DFT-r2SCAN run on TeO3 (space group R-3c) finished: volume per atom = 11.5 Å^3/atom; vs experiment: volume 11.27 Å³/atom (diffraction)
r2SCAN+rVV10 run on Rb2Mo6Se3S3 (space group P-6) finished: volume per atom = 22.9 Å^3/atom